DFT results

formula & space group & system & experiment & functional & remark & result \\
\hline
CeNiCd & P-62m, no. 189 & - & - & PBEsol & - & volume 19.7 Å3/atom \\
Sc2MnRh3 & Cmmm, no. 65 & - & - & optB88-vdW & - & magnetic moment per atom 0.74 μB per atom \\
ordered Ta2.5Nb2.5Mn & Pmm2, no. 25 & Pmm2 configuration, 34% heteroatomic pairs & - & optB88-vdW & doubtful: it includes the strain energy of another functional's geometry & E − E(Pmmm ordering) -3.422 meV atom⁻¹ \\
Pb2CrWO6 & Fm-3m & -1.6% uniaxial strain along [110] & - & r²SCAN & - & magnetic moment per atom 0.20 μB per atom \\
CrAl4 & I4/m, no. 87 & - & - & PBEsol & - & lowest optical phonon frequency at Γ (imaginary shown as negative) 215.8 cm^-1 \\
Ta4B3P & R-3m, no. 166 & lattice fixed to that of Ta4C3P & - & optPBE-vdW & - & density of electronic states g(E) within roughly 0.2 eV on either side of the Fermi level 0.404 states/eV per atom \\
W4Ag & I4/m, no. 87 & - & - & r²SCAN & - & volume 16.2 Å3/atom \\
Li3BrI2 & Imm2, no. 44 & - & - & MS-PBEl & - & enthalpy of formation -1.42 eV per atom \\
Pb2SnHg2Se5 & I4mm, no. 107 & - & - & PET-OMat-S (machine-learned potential) & without LO-TO splitting & highest phonon wavenumber at q = 0 (without LO–TO splitting) 151 cm^-1 \\
Fe2WCSn & P4/mmm, no. 123 & -2% biaxial strain parallel to (001) & - & HISS & - & calculated electronic band gap 0.00 eV \\
ordered BaRu2As1.5P0.5 & Amm2, no. 38 & - & - & N12 & - & volume 20.1 Å3/atom \\
C2H4N2Se2 & P2_1/c, no. 14 & - & - & TASK & - & calculated direct band gap 2.481 eV \\
C12H14N4O2 & P2_1/c, no. 14 & P = 6 GPa & C12H14N4O2 (P21/c) at ambient pressure: volume = 9.33 Å³/atom (288 K, diffraction) & HSE06+D3 & - & volume 7.1 Å3/atom \\
V5WFe4 & P4/mmm, no. 123 & - & - & PBEsol & doubtful & magnetic moment per atom 0.24 μB per atom \\
Cs2Tl3I2Br3 & C2/m & - & - & LAK & - & calculated direct band gap 3.115 eV \\
Cd5Mg2Se2Te5 & R3m, no. 160 & - & - & SevenNet-l3i5+D3(BJ) (machine-learned potential) & - & lowest optical phonon frequency at Γ (imaginary shown as negative) 16.00 cm^-1 \\
Hf5C4N & Immm, no. 71 & - & - & r²SCAN & - & enthalpy of formation -1.35 eV per atom \\
ordered SnMgS0.5Se1.5 & P3m1, no. 156 & - & - & HSE06 & - & calculated direct band gap 1.853 eV \\
Y6Cu4AgAu & I4/mmm & - & - & PBEsol & - & volume 21.0 Å3/atom \\
ordered Mg0.6Hg0.4Se0.2Te0.8 & R3m, no. 160 & +2% biaxial strain parallel to (0001) & - & MACE-MPA-0+D3(BJ) (machine-learned potential) & - & volume 33.5 Å3/atom \\
CdN4H8Cl2 & C2/m & - & - & r²SCAN & - & calculated direct band gap 5.000 eV \\
Pb4CdS3Se2 & I4/mmm, no. 139 & -2.4% uniaxial deformation along [001] & - & PBEsol & - & calculated direct band gap 0.284 eV \\
B7N4P3 & I-4m2 & +3% uniaxial strain along [100] & - & r²SCAN & - & volume 8.3 Å3/atom \\
KAgO2 & C2/m & - & - & MGGAC & - & me* 0.93 m_e \\
VSi & P2_13, no. 198 & - & - & r2SCAN+SOC & - & density of electronic states g(E) within roughly 0.2 eV on either side of the Fermi level 0.448 states/eV per atom \\
ScPtAlGe & Cmcm, no. 63 & - & - & r²SCAN & doubtful: it relaxed to a cell whose proportions differ from the given one's by over 8% & enthalpy of formation -0.94 eV per atom \\
LaPtPO & P4/nmm, no. 129 & - & - & mBEEF & - & calculated electronic band gap 0.00 eV \\
Mn3Sn2Se2 & R-3m, no. 166 & spin-paired calculation & - & r²SCAN & - & calculated electronic band gap 0.00 eV \\
Mn2CoInN & P4/mmm, no. 123 & - & - & PBEsol & - & enthalpy of formation -0.23 eV per atom \\
HfCuSn & P63/mmc & - & - & r²SCAN & - & total-energy difference E − E_P63mc 13.25 meV atom⁻¹ \\
arsenic trifluoride (AsF3) & Ama2, no. 40 & - & - & evGW@r2SCAN & - & calculated direct band gap 10.57 eV; median of the energy distribution of optical transitions 15.00 eV \\
Sr2CdBi2 & Cmc21 & - & - & SevenNet-0 (machine-learned potential) & without LO-TO splitting & highest phonon wavenumber at q = 0 (without LO–TO splitting) 103 cm^-1 \\